Calculated properties

Crystal  Space group  Case  Functional  Remark  Computed energy band gap [eV]  measured
rock-salt YS  Fm-3m  (001) surface, 11.1 Å film  PBE  -  0.00  bulk YS (Fm-3m): band gap 0 eV (a metal, no gap)
trigonal PtAu2Cu9  P-3m1, trigonal  -  PBEsol  -  0.00  -
monoclinic CsRbTl2Bi4O8  C2, monoclinic  -  HSE06@PBE  -  3.20  -
Ga2Al3P3As2  Imm2  -  LDA  -  1.48  -
hexagonal close-packed Na (0001) surface  -  12.4 Å film  PBEsol+D3(BJ)  -  0.00  bulk Na (bcc, Im-3m): band gap 0 eV (a metal, no gap)
Ta2N  P-31m  -  RPBE  -  0.00  Ta2N (hexagonal, P63/mmc): band gap 0 eV (metallic, no gap)
wurtzite CdTe  P63mc  (10-10) surface, 7.9 Å film  r2SCAN  -  1.80  CdTe (wurtzite, P63mc): band gap 1.53 eV (nanostructure, micro-photoluminescence)
tetragonal TiAu2 (100) surface  I4/mmm, tetragonal  6.8 Å film  PBEsol  -  0.00  -
LiCrPBr  P3m1  (11-20) surface, 5.3 Å film  PBEsol  -  0.29  -
NbN  I41md  -  HSE06@PBE  -  0.85  NbN (phase not stated): band gap 0 eV (a metal, no gap)
monoclinic LiInBr2I2  P2/m, monoclinic  isolated sheet, 1 layer  HSE06@PBE  doubtful: the step to a band edge, which was taken from another method's bands, may not hold here  2.47  -
orthorhombic TiV3O8 (010) surface  Immm, orthorhombic  9.7 Å film  PBE  -  0.00  -
trigonal MnCu2 (0001) surface  P-3m1, trigonal  12.5 Å film  PBE  doubtful  0.00  -
α-quartz-type CO2 (0001) surface  -  6.1 Å film  PBE  -  5.07  -
zinc-blende Si0.5Sn0.5 (110) surface  -  6.4 Å film, hydrogen-capped  GLLB-SC  -  2.32  -
monoclinic HfO2  -  -  LDA  -  3.88  band gap 5.8 eV (monoclinic)